First-principles data

WMoS3Se (space group Cm) / HSE06@PBE / calculated lowest direct band-gap energy E$_{dir}$: 1.957 eV
Hf$_{2}$Zr$_{3}$S$_{10}$ (space group I4/mmm) / MACE-MPA-0 (machine-learned potential) (remark: without LO-TO splitting) / top zone-centre optical mode: 289 cm⁻¹
HgC$_{2}$Se$_{2}$ (space group Pc) / PET-OMAD-S (machine-learned potential) / minimum optical phonon frequency ω$_{min}$ at the Γ point (imaginary modes negative): 26.58 cm⁻¹
TaC (space group P-62m) / LDA / electronic density of states near the Fermi level (within about 0.2 eV): 0.621 states/eV per atom / Voigt–Reuss–Hill shear modulus: 69.44 GPa / polycrystalline Young's modulus (Hill): 192.9 GPa / elastic stiffness coefficient c$_{11}$: 312.9 GPa / elastic stiffness coefficient c$_{12}$: 269.7 GPa / elastic stiffness coefficient c$_{13}$: 233.4 GPa; vs expt.: TaC (B1, Fm-3m): shear modulus = 220 GPa (300 K); TaC (Fm-3m): Young's modulus = 560 GPa
GeO$_{2}$ (space group Ima2) / LAK (remark: doubtful: it includes the strain energy of another functional's geometry) / formation energy: -1.7 eV/atom; vs expt.: GeO2 (phase not stated): formation enthalpy = -538 kJ/mol (298 K)
t-HfO$_{2}$, at p = 2 GPa / PET-MAD-S 1.6 (machine-learned potential) / mean atomic volume: 11 A^3/atom; vs expt.: HfO2 (P21/c) at ambient pressure: volume = 11.53 Å³/atom (diffraction)
Mg$_{2}$CdZnS$_{4}$ (space group Pm) / PBE+D3+SOC / electron band mass: 0.22 m_e
Ti$_{3}$SiO$_{8}$ (space group C2/m), ε$_{biax}$ = +1.6% in the (001) plane / PBE / mean atomic volume: 10 A^3/atom
InF$_{2}$, 2D form / PBE+U / electronic density of states near the Fermi level (within about 0.4 eV): 0.285 states/eV per atom
TaNbAsP (space group Imm2), +0.8% uniaxial strain along [010] / WC / electronic density of states near the Fermi level (within about 0.2 eV): 0.150 states/eV per atom / average Fermi velocity: 3.471 10⁵ m/s
1T-HfS$_{2}$ (space group P$\bar{3}$m1), ε$_{biax}$ = +1.5% in the (0001) plane / optB88-vdW / mean atomic volume: 23 A^3/atom
HfGeSi$_{2}$O$_{8}$ (space group Pmm2) / r2SCAN+rVV10 / ρ: 5.856 g/cm³ / average nearest-neighbor distance: 1.794 Å / unit cell dimension a: 2.900 Å / unit-cell edge length b: 3.495 Å / lattice parameter c: 12.18 Å / mean bond length between the Si site and its 4 nearest neighbours: 1.758 Å
CdHg$_{4}$S$_{5}$ (space group I$\bar{4}$m2), +1.5% [110] uniaxial strain / Stillinger-Weber (force field) / ΔE vs. the undeformed cell: 0.998 meV per atom / stress along the uniaxial loading direction (positive for tension): 0.863 GPa
BaGeSi (space group R3m) / PBE+D3 / electronic density of states near the Fermi level (within about 0.2 eV): 0.297 states/eV per atom / average Fermi velocity: 3.784 10⁵ m/s
Sn2GeSi (space group Pm) / PBE / calculated bandgap: 0.0 eV
VCo2NiSi2 (space group P21/m), -0.5% uniaxial strain along [001] / PBEsol / unit cell dimension a: 5.546 Å / unit-cell edge length b: 3.547 Å / lattice parameter c: 6.838 Å / ρ: 7.003 g/cm³ / average nearest-neighbor distance: 2.286 Å / shortest Co nearest-neighbour distance: 2.208 Å